MACE-MPA-0 (machine-learned potential) run on Nb2Ta3Mo4 (space group P-3m1) (remark: without LO-TO splitting) finished: highest optical phonon frequency at Γ = 217 cm⁻¹
MACE-MPA-0 (machine-learned potential) run on KCuBi2O2Se2 (space group P-4m2) (remark: without LO-TO splitting) finished: highest optical phonon frequency at Γ = 409 cm⁻¹
MACE-MPA-0 (machine-learned potential) run on orthorhombic LaCo₂P (space group Cmmm, No. 65) (remark: without LO-TO splitting) finished: highest optical phonon frequency at Γ = 343 cm⁻¹
PET-OMAD-S (machine-learned potential) run on tetragonal divanadium carbide (space group I4/mcm, No. 140) (remark: without LO-TO splitting) finished: highest optical phonon frequency at Γ = 592 cm⁻¹
r2SCAN meta-GGA run on trigonal KTlHg₂Sb₂ (space group P3̄m1, No. 164) (remark: without LO-TO splitting) finished: highest optical phonon frequency at Γ = 130 cm⁻¹
DFT-LDA run on hexagonal xenon (space group P6₃/mmc, No. 194), at 4.5 GPa (remark: without LO-TO splitting) finished: highest optical phonon frequency at Γ = 106 cm⁻¹
HSE06 hybrid DFT run on orthorhombic CaAu₅Si₂ (space group Immm, No. 71) (remark: without LO-TO splitting) finished: highest optical phonon frequency at Γ = 369 cm⁻¹
PET-MAD-S 1.6 (machine-learned potential) run on monoclinic TiPd₂Ag₄ (space group C2/m, No. 12) (remark: without LO-TO splitting) finished: highest optical phonon frequency at Γ = 220 cm⁻¹
r2SCAN meta-GGA run on wurtzite indium nitride (space group P6₃mc, No. 186), (0001) plane strained biaxially by +2.25% (remark: without LO-TO splitting) finished: highest optical phonon frequency at Γ = 552 cm⁻¹ [experiment: InN (F-43m): highest zone-centre phonon = 457 cm⁻¹ (film, Raman scattering)]
PET-MAD-S 1.6 (machine-learned potential) run on monoclinic Sr₅LaN₄ (space group C2/m, No. 12) (remark: without LO-TO splitting) finished: highest optical phonon frequency at Γ = 428 cm⁻¹
r2SCAN+D3(BJ) run on monoclinic C₃H₃IN₂O₃ (space group P2₁/m, No. 11), at 4.5 GPa (remark: without LO-TO splitting) finished: highest optical phonon frequency at Γ = 3240 cm⁻¹
DFT (PBEsol) run on tetragonal Ta₃Ni₂ (space group I4/mmm, No. 139) (remark: without LO-TO splitting) finished: highest optical phonon frequency at Γ = 221 cm⁻¹